In experiments on bulk CdAs2 (I4122), the band gap is 0.99 eV (300 K, optical absorption). The (001) surface of CdAs2 (P21/c) (12.3 Å film) was studied in GGA-PBEsol, where its calculated Eg equals 0.27 eV.

The (0001) facet of rhombohedral Co3Fe2 (No. 166) (4.0 Å slab) was studied in r²SCAN, where its calculated Eg equals 0.00 eV.

Within LDA, monoclinic Sc5GeSe2S3 (No. 12) is found to have a calculated Eg of 0.00 eV.

Within HSE, the (110) surface of RbAuC2 (P4/mmm) (9.5 Å film) is found to have a calculated Eg of 3.00 eV.

Within rev-vdW-DF2, cubic CoMoTiHf (No. 216) is found to have a calculated Eg of 0.00 eV.

A (10-10) film of Mg6MnGa2 (about 14 Å thick (on the ordered crystal's own axes), with Al for the outermost Ga) was studied in HSE, where its calculated Eg equals 0.00 eV.

The (1 0 0) facet of tetragonal Zn2CdSTe2 (No. 119) (8.4 Å slab) was studied in HSE, where its calculated Eg equals 2.04 eV.

The (1 0 0) facet of orthorhombic ZnCdO2 (No. 33) (8.8 Å slab) was studied in HSE, where its calculated Eg equals 1.88 eV.

An ultrathin sheet of rhombohedral BiAsSe3 (No. 160) (1L nanosheet) was studied in HISS, where its calculated Eg equals 1.48 eV.

Within HISS, tetragonal Cs2I3BrF2 (No. 107) is found to have a calculated Eg of 3.13 eV.

Within HSE12, ZrTi4Ir (C2/m) is found to have a calculated Eg of 0.00 eV.

The (1 0 0) facet of orthorhombic BiScO3 (No. 62) (8.8 Å slab) was studied in r2SCAN+D3(BJ)-ATM, where its calculated Eg equals 2.51 eV.

Within r²SCAN, Zr5Ni3 (P-4m2) is found to have a calculated Eg of 0.00 eV.

Within GGA-PBEsol, the (110) surface of CaSc4Zn5 (P4/mmm) (9.5 Å film) is found to have a calculated Eg of 0.00 eV.

Measurements on VLaO4 (P21/c) find an optical gap of 3.4 eV (roughly, from a Tauc plot that assumes an indirect gap, at room temperature, by diffuse reflectance, on a polycrystal). Within HISS, the (1 0 0) facet of tetragonal VLaO4 (No. 125) (5.7 Å slab) is found to have a calculated Eg of 5.67 eV.

Within HSE, the (10-10) surface of La2Zn3Al6 (P-62m) (20.1 Å film) is found to have a calculated Eg of 0.00 eV.

Within r²SCAN, the (0 1 0) facet of orthorhombic Al4InP4As (No. 44) (7.9 Å slab) is found to have a calculated Eg of 1.16 eV.

Experimentally, BeSe (F-43m) has a band gap of 4.2 eV. Within HSE, zinc-blende BeSe (No. 216) is found to have a calculated Eg of 3.50 eV.

Experiment gives bulk Co3Si (phase not stated) a band gap of 0 eV (metallic, no gap). The (1 1 0) facet of orthorhombic Co3Si (No. 63) (14.2 Å slab) was studied in r²SCAN, where its calculated Eg equals 0.00 eV.

Within HISS+SOC, the (1 0 0) facet of monoclinic MgSe2 (No. 12) (9.2 Å slab) is found to have a calculated Eg of 0.87 eV.

Within LDA, the (1 0 0) facet of tetragonal Ga2ZnMgBa (No. 119) (4.5 Å slab) is found to have a calculated Eg of 0.00 eV.

Within vdW-DF-C09, tetragonal Cu2Ag (No. 139) is found to have a calculated Eg of 0.00 eV.

Within HSE, the (1 0 0) facet of tetragonal CuCeOTe (No. 129) (4.0 Å slab) (remark: doubtful) is found to have a calculated Eg of 1.44 eV.

Within LDA+SOC, tetragonal In2CoSc3 (No. 123) is found to have a calculated Eg of 0.00 eV.